First-principles data

| Formula | Space group | Case | experiment | Method | Remark | Result |
|---|---|---|---|---|---|---|
| IrCoPt2Si8 | R3m, no. 160 | - | - | DFT (PBEsol) | - | calculated density 8.062 g/cm³; mean NN distance 2.378 Å; lattice parameter a 3.954 Å; c-axis length 39.53 Å; average Pt-site bond length (8 nearest neighbors) 2.481 Å |
| tungsten | - | - | density 19.2 g/cm³ (fibre), a = 3.15 Å (bcc, 298 K) | DFT (PBEsol) | - | calculated density 19.43 g/cm³; mean NN distance 2.733 Å; lattice parameter a 3.156 Å; average W-site bond length (8 nearest neighbors) 2.733 Å |
| GaAl3O6 | R-3 | R-3 order with 50% unlike pairs | - | DFT (PBEsol) | - | calculated density 4.618 g/cm³; mean NN distance 1.871 Å; lattice parameter a 4.835 Å; c-axis length 26.28 Å |
| copper | - | - | density 8.92 g/cm³ (annealed), a = 3.62 Å (fcc, 300 K) | DFT (PBE) | - | calculated density 8.810 g/cm³; mean NN distance 2.568 Å; lattice parameter a 3.632 Å; average Cu-site bond length (12 nearest neighbors) 2.568 Å |
| Al2AsBi | R3m, no. 160 | - | - | DFT (PBE) | - | calculated density 4.994 g/cm³; mean NN distance 2.565 Å; lattice parameter a 4.291 Å; c-axis length 21.13 Å; average Bi-site bond length (4 nearest neighbors) 2.713 Å |
| W2Nb2CN3 | Cmmm, no. 65 | - | - | DFT (PBEsol) | - | calculated density 12.15 g/cm³; mean NN distance 2.142 Å; lattice parameter a 6.144 Å; cell parameter along the b axis 8.706 Å; c-axis length 3.106 Å; average W-site bond length (6 nearest neighbors) 2.184 Å |
| FeZr2Hf | P4/mmm, no. 123 | - | - | DFT-LDA | - | calculated density 9.671 g/cm³; mean NN distance 2.787 Å; lattice parameter a 3.144 Å; c-axis length 7.238 Å; average Zr-site bond length (13 nearest neighbors) 2.972 Å |
| Al2YLuO6 | R32, no. 155 | under biaxial strain of +1% in the (10-10) plane | - | DFT (PBEsol) | doubtful: the cells may differ in a second way, such as a distortion that only some of them made, so their differences needn't come from the stated change | calculated density 6.820 g/cm³; mean NN distance 1.949 Å; minimum distance from Al to its nearest neighbors 1.870 Å; distance from Al to its farthest first-shell neighbor 1.913 Å; strain perpendicular to the (10-10) plane -0.859 % |
| calcite-type magnesium carbonate | - | - | density 3 g/cm³ (magnesite, specific gravity), a = 4.633, c = 15.016 Å (magnesite) | r2SCAN meta-GGA | - | calculated density 3.034 g/cm³; mean NN distance 1.450 Å; lattice parameter a 4.634 Å; c-axis length 14.89 Å; average Mg-site bond length (6 nearest neighbors) 2.094 Å |
| CoPd | R-3m, no. 166 | - | - | DFT-LDA | - | calculated density 11.08 g/cm³; mean NN distance 2.580 Å; lattice parameter a 2.616 Å; c-axis length 12.55 Å; average Co-site bond length (12 nearest neighbors) 2.598 Å |
| silver copper sulfide | Cmcm, no. 63 | at 10 GPa | AgCuS (stromeyerite, Cmcm) at ambient pressure: density 6.194 g/cm³ (X-ray density) | DFT (PBEsol) | - | calculated density 7.970 g/cm³; mean NN distance 2.411 Å; minimum distance from Cu to its nearest neighbors 2.243 Å; distance from Cu to its farthest first-shell neighbor 2.247 Å; relative change in volume ΔV/V_0 -19.55 % |
| Sc3C2F | P-3m1, no. 164 | - | - | r2SCAN meta-GGA | - | calculated density 3.722 g/cm³; mean NN distance 2.281 Å; lattice parameter a 3.337 Å; c-axis length 8.231 Å; average F-site bond length (6 nearest neighbors) 2.518 Å |
| OsWP4 | Cm, no. 8 | - | - | DFT (PBE) | - | calculated density 9.336 g/cm³; mean NN distance 2.267 Å; lattice parameter a 10.85 Å; cell parameter along the b axis 3.389 Å; c-axis length 4.819 Å; β (conventional cell) 90.02 deg |
| GeSnO2 | P4mm, no. 99 | - | - | DFT (PBEsol) | - | calculated density 6.039 g/cm³; mean NN distance 2.115 Å; lattice parameter a 3.685 Å; c-axis length 4.521 Å; average Ge-site bond length (4 nearest neighbors) 2.084 Å |
| TiZrSi2 | P2/m, no. 10 | - | - | DFT (PBEsol) | - | calculated density 5.121 g/cm³; mean NN distance 2.620 Å; lattice parameter a 2.884 Å; cell parameter along the b axis 3.773 Å; c-axis length 5.891 Å; β (conventional cell) 98.97 deg |
| GeSSe | P1, no. 1 | - | GeSSe (β): density 3.6 g/cm³ (phase obtained by shock compression) | DFT (PBEsol) | - | calculated density 4.048 g/cm³; mean NN distance 2.285 Å; lattice parameter a 6.108 Å; cell parameter along the b axis 6.196 Å; c-axis length 8.047 Å |
| cubic boron arsenide | F-43m, no. 216 | - | density 5.22 g/cm³ (zincblende, 300 K), a = 4.78 Å (powder X-ray diffraction) | r2SCAN meta-GGA | - | calculated density 5.192 g/cm³; mean NN distance 2.073 Å; lattice parameter a 4.787 Å; average B-site bond length (4 nearest neighbors) 2.073 Å |
| In | I41/amd | - | In (face-centred tetragonal, I4/mmm): density 7.3 g/cm³ (293.2 K) | DFT (PBEsol) | - | calculated density 7.181 g/cm³; mean NN distance 3.039 Å; lattice parameter a 5.880 Å; c-axis length 3.071 Å; average In-site bond length (6 nearest neighbors) 3.050 Å |
| GeSnS2Se2 | P3m1, no. 156 | - | - | r2SCAN+D3(BJ) | - | calculated density 4.985 g/cm³; mean NN distance 2.551 Å; lattice parameter a 3.626 Å; c-axis length 12.10 Å; average Ge-site bond length (6 nearest neighbors) 2.521 Å |
| Ti2SnBaO6 | Pmm2, no. 25 | - | - | DFT (PBE) | - | calculated density 4.892 g/cm³; mean NN distance 1.995 Å; lattice parameter a 3.871 Å; cell parameter along the b axis 7.627 Å; c-axis length 5.148 Å; average Sn-site bond length (12 nearest neighbors) 2.947 Å |
| Ga2NP | P-4m2 | - | - | DFT (PBE) | - | calculated density 4.794 g/cm³; mean NN distance 2.128 Å; lattice parameter a 3.568 Å; c-axis length 5.020 Å; average Ga-site bond length (4 nearest neighbors) 2.188 Å |
| Nb2S5 | Pbam, no. 55 | - | - | r2SCAN meta-GGA | - | calculated density 3.044 g/cm³; mean NN distance 2.287 Å; lattice parameter a 6.078 Å; cell parameter along the b axis 15.60 Å; c-axis length 3.982 Å; average S-site bond length (first coordination sphere) 2.324 Å |
| La2RuAlO6 | P4/mmm | - | - | DFT (PBEsol) | - | calculated density 7.299 g/cm³; mean NN distance 2.057 Å; lattice parameter a 3.853 Å; c-axis length 7.691 Å; average Ru-site bond length (6 nearest neighbors) 1.952 Å |
| MoTiSe4 | P-6m2, no. 187 | - | - | rev-vdW-DF2 | - | calculated density 6.012 g/cm³; mean NN distance 2.553 Å; lattice parameter a 3.383 Å; c-axis length 12.81 Å; average Ti-site bond length (6 nearest neighbors) 2.551 Å |